γ-O3W | r2SCAN | average volume per atom 13.5 A^3/atom [measured: volume = 13.24 Å³/atom (diffraction)]
hcp Tb (P63/mmc) | PBEsol, at 300 K with vibrations, on the crystal relaxed again in that | average volume per atom 30.6 A^3/atom [measured: volume = 31.97 Å³/atom (diffraction)]
Nb5Ga3 (I4/mcm) | MACE-MPA-0 (a learned potential that was trained on PBE), at its own relaxed structure and not DFT's | average volume per atom 17.0 A^3/atom [measured: volume = 16.78 Å³/atom (diffraction)]
Heusler GeLiPd2 | PBE0 | average volume per atom 13.6 A^3/atom
B2 LuIr (Pm-3m) | optB86b-vdW | average volume per atom 18.5 A^3/atom [measured: volume = 18.50 Å³/atom (diffraction)]
Al4BaSe7 (Pc) | HSE06 | average volume per atom 26.9 A^3/atom [measured: volume = 25.32 Å³/atom (93 K, diffraction)]
phenacite-type Ge3N4 | revTPSS | average volume per atom 12.6 A^3/atom
GdAg2 (I4/mmm) | r2SCANh | average volume per atom 21.8 A^3/atom [measured: volume = 21.84 Å³/atom (diffraction)]
CsErZnSe3 (Cmcm) | HSE06+D3 | average volume per atom 28.0 A^3/atom [measured: volume = 29.45 Å³/atom (153 K, diffraction)]
chalcopyrite As2CdSn | HSE06 | average volume per atom 28.4 A^3/atom
CrF3 (R-3c) | SCAN | average volume per atom 11.5 A^3/atom
chalcopyrite As2SnZn | RPBE | average volume per atom 27.1 A^3/atom [measured: volume = 25.04 Å³/atom (diffraction)]
CaP2Zn2 (P-3m1) | PBE | average volume per atom 19.4 A^3/atom [measured: volume = 19.31 Å³/atom (diffraction)]
chalcopyrite CuInS2 (I-42d) | HSEsol | average volume per atom 20.8 A^3/atom [measured: volume = 21.22 Å³/atom (diffraction)]
hexagonal close-packed Tc | vdW-DF3-opt2 | average volume per atom 14.2 A^3/atom [measured: volume = 14.30 Å³/atom (diffraction)]
Cu2Sb (P4/nmm) | vdW-DF-cx | average volume per atom 16.0 A^3/atom [measured: volume = 16.28 Å³/atom (diffraction)]
A15 GaMo3 | HSE06 | average volume per atom 14.8 A^3/atom [measured: volume = 15.05 Å³/atom (45 K, diffraction)]
Zn4Si2O7(OH)2·H2O (Imm2) | HSE06 | average volume per atom 11.7 A^3/atom [measured: volume = 11.46 Å³/atom (70 K, diffraction)]
α-KNO3 | revPBE | average volume per atom 18.9 A^3/atom [measured: volume = 15.96 Å³/atom (298 K, diffraction)]
TiAl3-type Pd3Ta | PBE | average volume per atom 15.5 A^3/atom [measured: volume = 15.01 Å³/atom (diffraction)]
NbS2Cl2 (C2/m) | vdW-DF2 | average volume per atom 23.8 A^3/atom [measured: volume = 21.90 Å³/atom (diffraction)]
C15 Ni2Sc | MS2 | average volume per atom 13.3 A^3/atom [measured: volume = 13.84 Å³/atom (diffraction)]
3C-AlN | optB86b-vdW | average volume per atom 10.6 A^3/atom [measured: AlN (P63mc): volume = 10.43 Å³/atom (diffraction)]
defect chalcopyrite HgIn2Se4 | optB88-vdW | average volume per atom 29.5 A^3/atom [measured: volume = 28.00 Å³/atom (diffraction)]